r2SCAN+rVV10 predicts that Br$_{6}$CdInNa (P312, No. 149) has a V/N of 29.6 A^3/atom. r2SCAN+U predicts that MnF3 (P4/m) has a V/N of 14.7 A^3/atom. In the lab, MnF3 (C2/c) shows a volume of 12.55 Å³/atom (diffraction).